DFT results

We ran PBE+D4 on perovskite potassium magnesium fluoride (space group Pm-3m, no. 221) (+1.5% uniaxial strain along [110]) and found that its mean atomic volume is 13 Å³ per atom. In the lab, unstrained KMgF3 (Pm-3m) shows a volume of 12.67 Å³/atom (diffraction).
When trigonal ordered Cd0.5Zn0.5Te (space group P3m1, no. 156) is calculated with Stillinger-Weber (force field), the mean atomic volume is 31 Å³ per atom.
When Sb2TiAlO6 (space group Pmm2) is calculated with PET-OMat-S (machine-learned potential), the mean atomic volume is 13 Å³ per atom.
We ran DFT-PBE on cubic RbSrLaWO6 (space group F-43m, no. 216) and found that its mean atomic volume is 16 Å³ per atom.
When monoclinic PNiSe3 (space group C2/m, no. 12) (at 4.5 GPa) is calculated with r2SCAN+rVV10, the mean atomic volume is 19 Å³ per atom.
When trigonal ordered WS0.5Se1.5 (space group P3m1, no. 156) (-1.2% biaxial strain in the (0001) plane) is calculated with GFN1-xTB (tight binding) (remark: doubtful: it relaxed to a cell whose proportions differ from the given one's by over 8%), the mean atomic volume is 18 Å³ per atom.
When orthorhombic silver gallium selenide (AgGaSe2) (space group Ama2, no. 40) is calculated with PBE+D3, the mean atomic volume is 25 Å³ per atom. As measured, AgGaSe2 (I-42d) has a volume of 24.42 Å³/atom (diffraction).
We ran DFT (r2SCAN) on orthorhombic hafnium germanate (HfGeO4) (space group Cmmm, no. 65) and found that its mean atomic volume is 11 Å³ per atom. In experiments on HfGeO4 (I41/a), the volume is 10.34 Å³/atom (diffraction).